At the MACE-MPA-0 (machine-learned potential) level, ScGdO₃ (P3m1, #156) (superlattice, 1/1 stacking) shows a formation energy of -3.5 eV per atom.
According to r2SCAN, ordered Ga₀.₇₅Al₀.₂₅Sb₀.₅As₀.₅ (Pmm2, #25) (superlattice, 2/2 stacking) has an average distance d_avg from As to the 4 nearest atoms of 2.497 Å.
According to PBE, KNaLi2Cl2I2 (R3m) (1 + 1 superlattice) has a ρ_calc of 3.000 g/cc, an avg. NN distance r_NN of 2.916 Å, an a-axis length of 4.252 Å, a lattice parameter c of 42.50 Å, an average distance d_avg from Na to the 6 nearest atoms of 3.053 Å and an average distance d_avg from K to the 6 nearest atoms of 3.291 Å.
According to PET-OMAD-S (machine-learned potential), TaAsP (P2/m, #10) (superlattice, 1/1 stacking) has an isotropic shear modulus μ (Hill approximation) of 91.19 GPa and an isotropic Young's modulus in the Voigt–Reuss–Hill (VRH) scheme of 226.8 GPa.
At the LDA level, SnTiSi₂Ge₄ (P222₁, #17) (superlattice, 2/2 stacking) (remark: doubtful: it includes the strain energy of another functional's geometry) shows a formation energy of 0.2 eV per atom.
At the PBE level, ordered Hf₂.₅Ti₂.₅Nb (Pc, #7) (superlattice, 2/2 stacking) shows an average distance d_avg from Ti to the 12 nearest atoms of 3.018 Å and an average distance d_avg from Hf to the 12 nearest atoms of 3.112 Å.
Measurements on SnS0.25Se0.75 (alloy, Pnma) find a band gap of 0.99 eV (77 K). According to HSE06@PBE, ordered SnS₀.₂₅Se₀.₇₅ (Pm, #6) has a calculated energy band gap of 1.1 eV.
According to r2SCAN, ordered SnS₀.₅Te₀.₅ (R3̄m, #166) has a volume per atom of 28 A^3/atom.
According to PBEsol, Al₂Ni₂Cu₃Ag (Pmm2, #25) has a calculated energy band gap of 0.0 eV.
According to r2SCAN+D3(BJ), a 2D sheet of GaSe (bilayer, 0° twist, Se atop Ga) has a CBM depth below vacuum of 3.7 eV.
According to MACE-MPA-0 (machine-learned potential), YLaBr₃Cl₃ (P3, #143) (superlattice, 2/2 stacking) has a volume per atom of 29 A^3/atom.
According to PET-OMAD-S (machine-learned potential), SnInAu₃Ag₃ (P6̄m2, #187) (superlattice, 3/3 stacking) has a volume per atom of 18 A^3/atom.
According to MEAM (force field), NiPd (P4/nmm) (2 + 2 superlattice) has an isotropic shear modulus μ (Hill approximation) of 65.57 GPa, an isotropic Young's modulus in the Voigt–Reuss–Hill (VRH) scheme of 176.2 GPa, a Poisson's ratio (Voigt–Reuss–Hill average) of 0.344, a polycrystalline longitudinal sound velocity of 5.098 km s⁻¹, a shear sound speed (polycrystalline) of 2.490 km s⁻¹ and a Debye temperature (elastic) of 354.5 K.
At the PET-MAD-S 1.6+D3(BJ) (machine-learned potential) level, Zn₂GeSe₂S₂ (Fmm2, #42) (superlattice, 3/3 stacking) shows a volume per atom of 22 A^3/atom.
At the PBE level, a 2D sheet of PtSeTe (bilayer, 0° twist, Te atop Se) (remark: doubtful) shows an IP of 5.5 eV.
According to r2SCAN, Cu₂Ni₂RhCo (P3m1, #156) (superlattice, 1/1 stacking) has a magnetization M of 0.6 μB/atom.